{"formula": "ReWS4", "sg": "P-6m2, #187", "xc": "DFT-LDA", "remark": "doubtful: it includes the strain energy of another functional's geometry", "formation enthalpy [eV/atom]": -0.74}
{"formula": "ZnGa2Se4", "case": "sheet, at the lattice parameters of ZnGa2S4", "xc": "HSE", "computed energy band gap [eV]": 1.80}
{"formula": "Pb3HfZr2O9", "sg": "Cmmm, #65", "xc": "MACE-MPA-0 (machine-learned potential)", "remark": "without LO-TO splitting", "highest optical phonon frequency at Γ [cm^-1]": 764}
{"formula": "TaTiMo2", "sg": "Cmm2, #35", "xc": "GGA-PBEsol", "crystallographic density D_x [g cm⁻³]": 10.90, "average nearest-neighbour interatomic distance [Å]": 2.681, "unit-cell parameter a [Å]": 3.170, "cell length b [Å]": 4.564, "unit-cell parameter c [Å]": 8.862, "mean distance d_avg of the 14 nearest atoms from the Ti site [Å]": 2.947}
{"formula": "HfNbV2O8", "sg": "C2/m, #12", "case": "(110)-layered antiferromagnetic order", "xc": "MS2", "remark": "doubtful", "DOS within ~0.4 eV of E_F [states/eV per atom]": 0.266, "spin polarization ratio near the Fermi energy [%]": 6.38}
{"formula": "Sr2ZrHfO6", "sg": "P4mm, #99", "xc": "SevenNet-0 (machine-learned potential)", "frequency of the lowest Γ-point optical mode (negative values denote imaginary frequencies) [cm^-1]": 48.01}
{"formula": "Hf5Zr2C7", "sg": "I4/mmm, #139", "case": "-1% biaxial strain parallel to (001)", "xc": "GGA-PBEsol", "strain component in the direction normal to (001) [%]": 0.396}
{"formula": "CSi2O6", "sg": "C222", "xc": "PBE+U", "remark": "doubtful", "hole conductivity effective mass (directional harmonic mean) [m_e]": 2.442}
{"formula": "TiO2-B", "case": "-2% biaxial strain parallel to (001)", "xc": "GGA-PBEsol", "volume [A^3/atom]": 11.6, "observed": "unstrained TiO2 (P42/mnm): volume = 10.39 Å³/atom (diffraction)"}
{"formula": "KSc3VP4", "sg": "P-43m, #215", "xc": "DFT-LDA", "unit-cell parameter a [Å]": 6.145, "crystallographic density D_x [g cm⁻³]": 2.496, "average nearest-neighbour interatomic distance [Å]": 2.462, "shortest Sc–X distance (X in the first shell) [Å]": 2.561, "longest center-to-vertex distance in the Sc coordination polyhedron [Å]": 2.561}
{"formula": "Zr6NiTe2", "sg": "P-62m, #189", "xc": "DFT-LDA", "unit-cell parameter a [Å]": 7.597, "unit-cell parameter c [Å]": 3.636, "crystallographic density D_x [g cm⁻³]": 7.870, "average nearest-neighbour interatomic distance [Å]": 2.774, "shortest Ni–X distance (X in the first shell) [Å]": 2.571, "longest center-to-vertex distance in the Ni coordination polyhedron [Å]": 2.571}
{"formula": "PtCu2Al3", "sg": "P4/mmm", "xc": "r²SCAN", "formation enthalpy [eV/atom]": -0.48}
{"formula": "GeP3", "sg": "R-3m, #166", "case": "pressure: 2 GPa", "xc": "GGA-PBE", "volume [A^3/atom]": 17.6, "observed": "GeP3 (R-3m) at ambient pressure: volume = 17.81 Å³/atom (diffraction)"}
{"formula": "Ni12HgAl3", "sg": "P4/mmm", "xc": "r²SCAN", "remark": "doubtful: it includes the strain energy of another functional's geometry", "formation enthalpy [eV/atom]": -0.25}
{"formula": "GaAlAsSb", "sg": "R3m, #160", "xc": "optB86b-vdW", "volume [A^3/atom]": 26.5}
{"formula": "HfVO4", "sg": "P21/c", "case": "+0.8% uniaxial strain along [010]", "xc": "GGA-PBEsol", "DOS within ~0.4 eV of E_F [states/eV per atom]": 0.420, "maximum site-projected spin moment [Bohr magnetons]": 0.986, "E_strained − E_unstrained [meV atom⁻¹]": 0.303, "uniaxial normal stress (compression negative) [GPa]": 1.200}